germanium monosulfide [P6₃mc, No. 186]
functional: DFT (LDA)
remark: without LO-TO splitting
highest phonon wavenumber at q = 0 (without LO–TO splitting): 337 cm⁻¹

Cd2PI [P3m1], +3% uniaxial strain along [11-20]
functional: DFT-PBEsol
remark: without LO-TO splitting
highest phonon wavenumber at q = 0 (without LO–TO splitting): 301 cm⁻¹

As1 Nb3 P2 [Imm2, No. 44]
functional: PET-OMat-S (machine-learned potential)
remark: without LO-TO splitting
highest phonon wavenumber at q = 0 (without LO–TO splitting): 363 cm⁻¹

Ge1 S4 Sb2, 2D sheet
functional: PET-OMat-S (machine-learned potential)
remark: without LO-TO splitting
highest phonon wavenumber at q = 0 (without LO–TO splitting): 283 cm⁻¹

magnesium aluminate [Imma, No. 74], (010)-plane biaxial strain: +1.2%
functional: rigid-ion Morse (force field)
remark: without LO-TO splitting
highest phonon wavenumber at q = 0 (without LO–TO splitting): 860 cm⁻¹
experiment: unstrained MgAl2O4 (cubic spinel, Fd-3m): highest zone-centre phonon = 768 cm⁻¹ (single crystal, confocal Raman)

aluminum thiophosphate [I222, No. 23], (001) in-plane biaxial strain of +2.4%, no out-of-plane cell relaxation
functional: DFT (LDA)
remark: without LO-TO splitting
highest phonon wavenumber at q = 0 (without LO–TO splitting): 575 cm⁻¹

InGaNSb [Pmm2]
functional: DFT-PBEsol
remark: without LO-TO splitting
highest phonon wavenumber at q = 0 (without LO–TO splitting): 539 cm⁻¹

bismuth ruthenium iron oxide (Bi₂RuFeO₆) [P4/mmm, No. 123]
functional: SevenNet-0 (machine-learned potential)
remark: without LO-TO splitting
highest phonon wavenumber at q = 0 (without LO–TO splitting): 635 cm⁻¹

intermetallic CoCuAl₃ [P3m1, No. 156]
functional: PET-OMat-S (machine-learned potential)
remark: without LO-TO splitting
highest phonon wavenumber at q = 0 (without LO–TO splitting): 369 cm⁻¹

fluorite-type Al₂Cu, under 20 GPa pressure
functional: EAM (force field)
remark: without LO-TO splitting
highest phonon wavenumber at q = 0 (without LO–TO splitting): 309 cm⁻¹

barium calcium lead oxide (BaCaPb₂O₆) [P4/mmm, No. 123]
functional: MACE-MPA-0 (machine-learned potential)
remark: without LO-TO splitting
highest phonon wavenumber at q = 0 (without LO–TO splitting): 673 cm⁻¹

Al2AsSb [P-4m2], +2% biaxial strain in the (001) plane, other dimensions held
functional: MACE-MPA-0 (machine-learned potential)
remark: without LO-TO splitting
highest phonon wavenumber at q = 0 (without LO–TO splitting): 295 cm⁻¹